Debye temperature, by material and method

BaY2NiO5 (Immm)
- calculated, r²SCAN+U: 490 K
- experiment: 390 K (calorimetric, low-temperature specific heat)

α-Zr
- calculated, GGA-PBEsol: 257.4 K
- calculated, GGA-PBE: 267.6 K
- calculated, PBE0: 342 K
- calculated, r²SCAN: 293 K
- calculated, LDA: 243 K
- experiment: 291 K (α (hcp))
- experiment: 290 K (calorimetric, low-temperature limit)
- experiment: 280 K (calorimetric, Debye specific-heat fit)
- experiment: 289 K (hcp)

TaPdTe5 (Cmcm)
- calculated, r²SCAN+rVV10: 163 K
- experiment: 161.4 K (layered orthorhombic, calorimetric, specific heat)

NiBi3 (Pnma)
- calculated, r²SCAN+rVV10: 126 K
- experiment: 144 K (orthorhombic Pnma, calorimetric, specific heat)

CaRuO3 (Cmcm)
- calculated, PET-OMAD-S (machine-learned potential): 556.6 K
- calculated, SevenNet-0 (machine-learned potential): 467.1 K
- calculated, GGA-PBEsol: 579.7 K
- calculated, r²SCAN: 599.1 K
- experiment: 607 K (polycrystal, calorimetric, low-temperature heat capacity)

LiH (Fm-3m)
- calculated, PBE0: 1198 K
- calculated, GGA-PBEsol: 1196 K
- calculated, r²SCAN: 1186 K
- calculated, LDA: 1238 K
- calculated, GGA-PBE: 1173 K
- experiment: 1135 K (from elastic constants, from ultrasonic elastic constants)
- experiment: 1190 K (calorimetric, 7Li isotope, low-temperature value)

BaCr2As2 (I4/mmm)
- calculated, r²SCAN: 268 K
- experiment: 268 K (ThCr2Si2 type tetragonal, calorimetric, specific heat)

yttrium iron garnet (Y3Fe5O12)
- calculated, GGA-PBEsol: 529 K
- calculated, LDA: 539 K
- calculated, r²SCAN: 556 K
- calculated, revPBE: 512 K
- calculated, r²SCANh: 570 K
- experiment: 600 K
- experiment: 562.4 K (garnet)
- experiment: 562 K (garnet, from elastic constants)

ThCr2Si2-type KNi2Se2 (I4/mmm)
- calculated, r²SCAN: 269 K
- experiment: 211 K (ThCr2Si2-type tetragonal, powder, calorimetric, specific heat)

Co (Fm-3m)
- calculated, GGA-PBEsol: 537.4 K
- calculated, PW91: 498.7 K
- calculated, r²SCAN: 520.1 K
- calculated, LDA: 553.8 K
- calculated, PET-OMat-S (machine-learned potential): 491 K
- experiment: 410 K (cubic)

kagome FeSn (P6/mmm)
- calculated, r²SCAN: 324 K
- experiment: 311 K (calorimetric, low-temperature heat capacity)

Ba2DyCu4O8 (Cmmm)
- calculated, r²SCAN: 385 K
- experiment: 445 K (Dy124, calorimetric, effective value at 100 K, specific heat)